crystal & space group & system & experiment & theory & remark & result \\
\hline
Ag4 Ba3 Se6 Sr1 & Cm & -0.5% equibiaxial strain in (100) & - & optPBE-vdW & - & calculated direct band gap 1.078 eV \\
Zn4HgS5 & R3m & - & - & DD-RSH-CAM & - & calculated direct band gap 2.386 eV \\
Ca2 La1 Nb1 O6 & R3 & +1% equibiaxial strain in (0001) & - & DFT-HSE06 & - & calculated direct band gap 5.398 eV \\
Cu3 S2 Ta1 Te2 & Cmm2 & +3% [010] uniaxial strain, lateral dimensions fixed & - & DFT-HSE06 & - & calculated direct band gap 2.610 eV \\
rocksalt ZnS & Fm-3m & - & ZnS (cubic, F-43m): band gap 3.8 eV (single crystal) & DFT-HSE06 & - & calculated direct band gap 3.450 eV \\
Br4 Cs2 In1 K1 & P2/m & pressure: 1.5 GPa & - & DFT-HSE06 & - & calculated direct band gap 3.810 eV \\
S1 Se2 Y2 & Immm & +1.5% equibiaxial strain in (100) & - & DFT-HSE06 & - & calculated direct band gap 2.410 eV \\
BiAsO4 & Pbcn & - & - & RS-DDH+SOC & - & calculated direct band gap 3.996 eV \\
Ga1 Se1 & P63/mmc & at the lattice parameters of GaS & unstrained Ga1 Se1 (P63/mmc): smallest direct gap 1.97 eV (powder, diffuse reflectance) & HSE06+D3(BJ) & - & calculated direct band gap 2.637 eV \\
Sc2MgO4 & R3m & - & - & DD-PBE0 & - & calculated direct band gap 5.928 eV \\
Rb1 Rh1 S2 & R-3m & - & - & DFT (LDA) & - & calculated direct band gap 1.152 eV \\
ordered Sc0.5In0.5N & R-3m & +1.5% (0001) biaxial strain, out-of-plane dimension fixed & - & DFT-HSE06 & - & calculated direct band gap 2.512 eV \\
YTlGeCl6 & P312 & - & - & r2SCAN+SOC & - & calculated direct band gap 3.967 eV \\
Ba1 F6 Si1 & Fm-3m & +4.5% equibiaxial strain in (001) & - & DFT-HSE06 & - & calculated direct band gap 8.594 eV \\
C1 Ge1 Si1 Sn1 & Cc & pressure: 5 GPa & - & DFT-HSE06 & - & calculated direct band gap 0.430 eV \\
Au2Al2SSe3 & C2 & - & - & optB88-vdW & - & calculated direct band gap 2.161 eV \\
Se1 Zn1 & R3m & at the lattice parameters of ZnS & unstrained Se1 Zn1 (cubic, F-43m): band gap 2.8 eV & DFT-PBEsol & - & calculated direct band gap 1.924 eV \\
Cd1 Hg2 Se3 & P3m1 & - & - & B3LYP & - & calculated direct band gap 0.416 eV \\
CuSbTe & C2/c & - & - & DFT-r2SCAN & doubtful: the gap is so narrow that the bands may be crossed or inverted & calculated direct band gap 0.167 eV \\
Cd1 Mg2 O4 Zn1 & P-4m2 & +2% equibiaxial strain in (001) & - & sX-LDA & - & calculated direct band gap 2.788 eV \\
rhombohedral BaTiO3 & - & pressure: 4 GPa & BaTiO3 (P4mm) at ambient pressure: smallest direct gap 3.05 eV (298 K, optical absorption) & DFT-HSE06 & - & calculated direct band gap 3.741 eV \\
Al2 As6 Ga5 Sb1 & R3m & uniaxial [11-20] strain of +2% & - & HISS+SOC & - & calculated direct band gap 0.659 eV; E(ε) − E(0) 3.735 meV atom⁻¹; σ (uniaxial, tension positive) 2.512 GPa \\
Pb3 S2 Se3 Sn2 & R3m & -1.5% (11-20) biaxial strain, out-of-plane dimension fixed & - & DFT-HSE06 & doubtful: the gap is so narrow that the bands may be crossed or inverted & calculated direct band gap 0.206 eV \\
CdZn4O5 & I-4m2 & - & - & DFT (LDA) & - & calculated direct band gap 0.278 eV \\
CuAlSTe & I212121 & - & - & revM11 & - & calculated direct band gap 6.403 eV \\
t-Se & - & -2% equibiaxial strain in (0001) & unstrained Se (P3221): smallest direct gap 1.95 eV (at an unstated temperature) & HSE06+D3(BJ) & - & calculated direct band gap 1.599 eV \\
O4 Si1 Ti1 & I-4 & -1.5% equibiaxial strain in (001) & - & WC & doubtful: the result may owe much to the strain of another method's geometry & calculated direct band gap 4.209 eV \\
In1 La1 O3 & P63/mmc & uniaxial [11-20] strain of -1% & - & vdW-DF3-opt1 & - & calculated direct band gap 2.398 eV \\
zincblende BP & - & +4.5% [001]/[110] shear strain & BP (F-43m): smallest direct gap 4.25 eV (film, photo- and electroreflectance) & AM05 & - & calculated direct band gap 2.730 eV \\
Al2 As2 B1 P1 & P3m1 & - & - & DFT-HSE06 & - & calculated direct band gap 1.126 eV \\
wurtzite AlN & P63mc & -1% uniaxial strain along [0001] & unstrained AlN (P63mc): band gap 6.28 eV & DFT-HSE06 & - & calculated direct band gap 5.621 eV \\
InSbSe3 & Cmc21 & +3% uniaxial strain along [100] & unstrained InSbSe3 (Pnma): band gap 0.92 eV (optical measurement) & HSE06+D3(BJ) & - & calculated direct band gap 1.319 eV \\